## tetragonal Mo₃Fe₃Al₂C₂ [P4̄m2, no. 115], at 2 GPa
DFT (PBE) results
lattice constant a: 3.989 Å
lattice constant c: 7.891 Å
density: 7.054 g/cm³
mean distance to the nearest neighbour: 2.121 Å
shortest distance from Mo to its first shell of neighbours: 1.995 Å
longest distance from Mo to its first shell of neighbours: 2.065 Å

## monoclinic CaCr₄O₇ [C2/c, no. 15]
PBE+U results
lattice constant a: 13.59 Å
lattice constant b: 9.912 Å
lattice constant c: 5.323 Å
β of the conventional cell: 105.7 °

## orthorhombic ordered Cd₀.₂₅Zn₀.₇₅O [Amm2, no. 38], biaxially strained by +0.5% in the (001) plane
DFT (PBE) results
lattice constant a: 3.363 Å
lattice constant b: 6.782 Å
lattice constant c: 9.481 Å
density: 5.722 g/cm³
mean distance to the nearest neighbour: 2.028 Å
shortest distance from Zn to its first shell of neighbours: 1.976 Å

## orthorhombic Y₂GaSn₂Bi [Amm2, no. 38]
DFT (PBE) results
lattice constant a: 6.493 Å
lattice constant b: 4.409 Å
lattice constant c: 11.21 Å
density: 7.179 g/cm³
mean distance to the nearest neighbour: 3.038 Å

## CaCO3 [Ama2], at 5 GPa
DFT (PBE) results
lattice constant a: 8.545 Å
lattice constant b: 6.146 Å
lattice constant c: 4.485 Å
density: 2.822 g/cm³
mean distance to the nearest neighbour: 1.504 Å
shortest distance from O to its first shell of neighbours: 1.291 Å
experiment: CaCO3 (Ama2): a = 8.472, b = 7.157, c = 4.127 Å (293 K, diffraction, on the paper's own axes); CaCO3 (vaterite) at ambient pressure: density 2.653 g/cm³ (298 K, X-ray)

## monoclinic AlGa₅P₆ [Cm, no. 8]
DFT (PBE) results
lattice constant a: 6.740 Å
lattice constant b: 11.67 Å
lattice constant c: 6.741 Å
density: 3.729 g/cm³
mean distance to the nearest neighbour: 2.381 Å
β of the conventional cell: 109.5 °

## Co2PtSi6 [Immm], -2.25% biaxial strain in the (100) plane
DFT (PBEsol) results
lattice constant a: 3.898 Å
lattice constant b: 5.468 Å
lattice constant c: 11.17 Å
density: 6.718 g/cm³
mean distance to the nearest neighbour: 2.293 Å
shortest distance from Si to its first shell of neighbours: 2.269 Å

## trigonal ordered HfS₁.₂Se₀.₈ [P3m1, no. 156], biaxially strained by -2% in the (0001) plane
PBE+D3(BJ) results
lattice constant a: 3.577 Å
lattice constant c: 29.62 Å
density: 7.087 g/cm³
mean distance to the nearest neighbour: 2.570 Å
shortest distance from S to its first shell of neighbours: 2.522 Å
longest distance from S to its first shell of neighbours: 2.537 Å

## trigonal Ag₂PbAsI [P3m1, no. 156], biaxially strained by +1.5% in the (0001) plane
DFT (PBEsol) results
lattice constant a: 4.484 Å
lattice constant c: 7.780 Å
density: 7.657 g/cm³
mean distance to the nearest neighbour: 2.722 Å
shortest distance from I to its first shell of neighbours: 2.950 Å
longest distance from I to its first shell of neighbours: 3.582 Å

## FeCoNi2 [F-43m]
DFT (PBE) results
lattice constant a: 5.637 Å
density: 8.608 g/cm³
mean distance to the nearest neighbour: 2.441 Å
shortest distance from Co to its first shell of neighbours: 2.441 Å
longest distance from Co to its first shell of neighbours: 2.441 Å

## trigonal ordered Si₀.₅Ge₀.₂₅Sn₀.₂₅ [P3m1, no. 156], uniaxial strain ∥ [0001]: +1%
r2SCAN meta-GGA results
lattice constant a: 4.067 Å
lattice constant c: 13.59 Å
density: 4.222 g/cm³
mean distance to the nearest neighbour: 2.478 Å
shortest distance from Ge to its first shell of neighbours: 2.459 Å
longest distance from Ge to its first shell of neighbours: 2.567 Å

## orthorhombic Ba₃CrAs₃ [Cmce, no. 64]
DFT (PBE) results
lattice constant a: 20.02 Å
lattice constant b: 6.937 Å
lattice constant c: 13.29 Å

## monoclinic ZrSiP₂I₂ [Pm, no. 6], at 0.5 GPa
r2SCAN+D3(BJ) results
lattice constant a: 6.675 Å
lattice constant b: 3.707 Å
lattice constant c: 7.088 Å
density: 4.130 g/cm³
mean distance to the nearest neighbour: 2.465 Å
mean distance from the Zr site to its 8 nearest neighbours: 2.853 Å

## monoclinic ordered Ge₀.₂₅Si₀.₇₅ [P2/m, no. 10], uniaxial strain ∥ [100]: -0.5%
DFT (PBE) results
lattice constant a: 6.412 Å
lattice constant b: 3.911 Å
lattice constant c: 6.755 Å
density: 3.075 g/cm³
mean distance to the nearest neighbour: 2.376 Å
shortest distance from Si to its first shell of neighbours: 2.342 Å

## monoclinic ordered W₀.₅Mo₀.₅O₃ [P2₁/m, no. 11], biaxially strained by +1% in the (001) plane
rev-vdW-DF2 results
lattice constant a: 3.878 Å
lattice constant b: 3.776 Å
lattice constant c: 13.99 Å
density: 6.091 g/cm³
mean distance to the nearest neighbour: 1.790 Å
shortest distance from W to its first shell of neighbours: 1.708 Å

## tetragonal ZrNbCN [P4mm, no. 99], P4mm ordering, 33% unlike pairs
DFT (PBE) results
lattice constant a: 3.221 Å
lattice constant c: 18.19 Å
density: 7.398 g/cm³
mean distance to the nearest neighbour: 2.243 Å